When a (112̄0)-oriented surface of silver bismuth sulphide (AgBiS₂) in #166 (8.0 Å film) is calculated with HSE06@PBE, the ionization potential (IP) is 5.16 eV.

We ran PBE on wurtzite indium mononitride (112̄0) in #186 (9.0 Å film) and found that its avg. NN distance r_NN is 2.135 Å, its film thickness measured between the outermost atomic centers is 7.238 Å and its shortest interatomic contact is 2.079 Å.

When Ag₂BaSe₄Ti (001) in #23 (8.4 Å film) is calculated with PBEsol, the avg. NN distance r_NN is 2.549 Å, the film thickness measured between the outermost atomic centers is 7.117 Å and the shortest interatomic contact is 2.391 Å.

When a slab model of the (111) surface of Fe₃Pt (about 8 Å thick, with Au for the outermost Pt) is calculated with PBEsol, the electron work function is 5.05 eV.

We ran PBEsol on the (101) surface of Co2B in I4/mcm (4.8 Å film) and found that its mean density of states in a window of roughly ±0.2 eV centred on E_F is 1.231 states/eV per atom, its spin polarisation of the electronic states near the Fermi level is -67.78 % and its highest spin moment of any atom is 1.137 Bohr magnetons.

When a sheet of SnPtSe4 in C2/m (2 layers) is calculated with r²SCAN+SOC, the ionization potential (IP) is 5.64 eV.

We ran r2SCAN on Al₂MnNi in #123 and found that its net magnetization is 0.71 μ_B/atom. As measured, Ni0.5Mn0.5Al (alloy, Pm-3m) has a saturation moment per atom of 0.385 μB (4 K, vibrating sample magnetometry).

We ran PBEsol on Ti on the Sc site in ordered In₀.₅Sc₀.₅N in #123 (1 in 8) and found that its lattice parameter a is 3.209 Å, its lattice parameter c is 4.593 Å, its mean dopant–neighbour distance over the 6 closest atoms is 2.195 Å and its volumetric strain based on volume per atom is -0.980 %.

We ran r2SCAN on ordered PbGe₀.₅Sn₀.₅ in #160 and found that its mean density of states in a window of roughly ±0.4 eV centred on E_F is 0.194 states/eV per atom.

When NbRu₂Ti (110) in #123 (6.6 Å film) is calculated with PBE, the specific surface energy is 2.28 J m-2.

When Sr on the Ca site in CaCdGeP₂ in #186 (1 in 8) is calculated with PBE, the computed E_gap (HOMO-LUMO) is 0.000 eV.

When In on the Cd site in CdH₂O₂ in #164 (under +1% of biaxial strain in the (0001) plane (on the ordered crystal's own axes), 1 in 6) is calculated with LDA, the energy of substitution is -0.30 eV.